Simulation summary

CsCl-type CoAl
functional: PBE
elastic constant C44: 140.7 GPa
Poisson's ratio (Hill average): 0.247
longitudinal speed of sound in a polycrystal: 7.273 km/s
transverse speed of sound in a polycrystal: 4.218 km/s
elastic Debye temperature: 615.8 K
experimental value: Debye temperature = 630 K (calorimetric, adiabatic low-temperature calorimetry)

tetragonal MoCo₂Al [P4/mmm]
functional: SevenNet-l3i5 (machine-learned potential)
remark: doubtful: the cell is unstable against strain in DFT
elastic constant C44: 85.76 GPa
Poisson's ratio (Hill average): 0.435
longitudinal speed of sound in a polycrystal: 5.879 km/s
transverse speed of sound in a polycrystal: 1.995 km/s
elastic Debye temperature: 291.5 K